Simulation summary

HSE06 predicts that rhombohedral Pb$_6$Sn(CO$_3$)$_7$ (space group R3, no. 146) has a theoretical band gap of 4.40 eV.
QSGW with the vertex gives trigonal trimagnesium diarsenide a band gap by QSGW with the vertex of 1.98 eV and a least direct gap by QSGW with the vertex of 2.10 eV. When Mg3As2 (cubic, Ia-3) is measured, the band gap is 2.6 eV.
r²SCAN gives orthorhombic LiAsO$_2$ (lithium metaarsenite) (space group Iba2, no. 45) a static dielectric constant of 5.9.
r²SCAN gives tsumoite (bismuth monotelluride) a density of 7.71 g/cm³, an energy above competing phases of 3 meV/atom, a cohesive energy of 2.50 eV/atom and a states at Fermi level of 0.02 per eV per atom. Experiment gives it a density of 8.23 g/cm³ (tsumoite).
PBEsol gives hexagonal Lu$_6$FeSb$_2$ (space group P$\bar{6}$2m, no. 189) a formation energy of -0.56 eV per atom.
r2SCAN+rVV10 predicts that monoclinic Li$_3$NH(NH$_2$) (space group Pm, no. 6) has a net magnetic moment of 0.00 μB per atom.
r2SCAN, of the electrons alone, at long wavelengths gives CuScSnS3 (space group Cmc21) a refractive index of 3.170 and a birefringence of 0.086.
PBEsol, harmonic predicts that cubic ScOs$_2$Sb (space group Fm$\bar{3}$m, no. 225) (element: Sb) has a lowest optical phonon at Γ (negative if imaginary) by PBEsol of 163 cm⁻¹, a highest phonon at Γ without the LO shift by PBEsol of 274 cm⁻¹, a lowest phonon among the waves that double the cell (negative if imaginary) by PBEsol of 106 cm⁻¹, a most imaginary phonon (negative, or 0 if there is none) by PBEsol of 0 cm⁻¹, a top of the phonon spectrum by PBEsol of 330 cm⁻¹ and a mean phonon frequency by PBEsol of 175 cm⁻¹.
r²SCAN predicts that tetragonal SrPdH$_2$ (space group P4/mbm, no. 127) has a formation energy of -0.59 eV per atom.
r²SCAN gives monoclinic BaCuTeF (space group P2$_1$/m, no. 11) a formation energy of -2.14 eV per atom.
r²SCAN gives MgHfN2 (space group I41/amd) a bulk modulus of 206 GPa.
r2SCAN, averaged at 300 K gives delafossite AgScO2 (space group R-3m) a mean hole mass of 0.94 mₑ.
an independent-particle absorption spectrum (r2SCAN+rVV10, shifted to HSE06's gap) gives orthorhombic Na$_2$TeI$_2$Cl$_4$ (space group Pnnm, no. 58) a birefringence at 589 nm of 3.587, a refractive index at 589 nm of 4.54 and a theoretical height of the onset of absorption above the band gap of 0.00 eV.
r2SCAN+U predicts that rhombohedral HgMnF$_6$ (space group R$\bar{3}$, no. 148) has a theoretical least direct gap of 2.94 eV.
PBEsol gives cubic LiTl (space group Pm$\bar{3}$m, no. 221) a resistivity at 300 K of a square wire 8 nm wide of 16.3 μΩ cm.
r²SCAN predicts that tetragonal LaRuSi (space group P4/nmm, no. 129) has a volume of 21.6 Å³ per atom. As measured, it has a volume of 20.92 Å³/atom (diffraction).
r²SCAN predicts that tetragonal LiBeAs (space group P4/nmm, no. 129) has a mean electron effective mass of 0.33 electron masses.
r²SCAN predicts that trigonal Sc$_3$C$_2$Cl (space group P$\bar{3}$m1, no. 164) has a formation energy of -1.20 eV per atom.
r2SCAN+rVV10 predicts that tetragonal NaAgO (space group I4/mmm, no. 139) has a net magnetic moment of 0.00 μB per atom.
HSE06 predicts that Ga2AsSeCl (space group Pmn21) has a theoretical band gap of 2.15 eV.
r2SCAN+D4 gives monoclinic Hg(SeCN)$_2$ (space group P2$_1$/c, no. 14) a volume of 21.5 Å³ per atom.
r²SCAN predicts that tetragonal Hf$_4$PdAg (space group P4/mmm, no. 123) has a volume of 19.9 Å³ per atom.
HSE06 predicts that monoclinic TlScTe$_3$ (space group P2$_1$/c, no. 14) has a theoretical band gap of 1.39 eV.
r2SCAN+D4, averaged at 300 K gives orthorhombic LuHgSeBr (space group Cmcm, no. 63) a mean hole mass of 0.61 mₑ.